Computed values

MgAl2GeN4 (space group I-4) by AM05 => volume 11.2 Å³/atom
BaCaAs2 (space group P-6m2) by PBEsol => volume 30.6 Å³/atom
TiSnO4 (space group I-4m2) by LDA => volume 12.3 Å³/atom
K2VI3F (space group Immm) by r2SCAN => volume 32.1 Å³/atom
Ti5Fe (space group P4/mmm) by AM05 => volume 15.2 Å³/atom
TaIrCu4 (space group F-43m) by PET-OMat-S (machine-learned potential) => volume 12.9 Å³/atom
YPd2Al3 (space group P6/mmm), +3% biaxial strain in the (10-10) plane by r2SCAN => volume 18.1 Å³/atom
Nb2NiSi2 (space group Immm) by HSE06 => volume 14.0 Å³/atom
HfIn5Pt4 (space group C2/m) by r2SCAN => volume 20.2 Å³/atom
NbVSe5 (space group Pnma) by r2SCAN => volume 32.8 Å³/atom
HgCP2 (space group P2_1/c) by rVV10 => volume 23.6 Å³/atom
CoNiCuGa2 (space group P3m1) by HSE12s+SOC (remark: doubtful: the cell isn't fully relaxed) => volume 14.0 Å³/atom
NbRu2Pt (space group C2/m) by HSE06 => volume 14.5 Å³/atom
In4BAs3Sb2 (space group Cm) by r2SCAN => volume 27.4 Å³/atom
Ti3Mo3Ge2Si (space group P-62m) by HSE06 => volume 15.2 Å³/atom
CdIn2SiAs4 (space group I-42m) by HSE06 => volume 26.2 Å³/atom
AlSb (space group F-43m), at 3 GPa by PET-OMAD-S (machine-learned potential) => volume 27.6 Å³/atom; vs experimental value: AlSb (F-43m) at ambient pressure: volume 28.86 Å³/atom (diffraction)
Sn2CGe (space group P63mc), -3.6% biaxial strain in the (10-10) plane by r2SCAN => volume 21.0 Å³/atom
Fr2CuAgTiS4 (space group C222) by PET-MAD-S 1.6+D3(BJ) (machine-learned potential) => volume 27.1 Å³/atom
ZrWCoSi2 (space group I-4m2) by r2SCAN+rVV10 => volume 15.1 Å³/atom
LuSbO2 (space group C2/m) by SevenNet-0 (machine-learned potential) => volume 17.3 Å³/atom
Ga5PAs3Sb (space group R3m), +1.5% uniaxial strain along [11-20] by AM05 => volume 24.0 Å³/atom
GeSn4C (space group Cm), at 4.5 GPa by PBEsol => volume 23.8 Å³/atom
tetragonal BiOCl (space group P4/nmm) by rev-vdW-DF2 => volume 18.8 Å³/atom; vs experimental value: volume 18.49 Å³/atom (293 K, diffraction)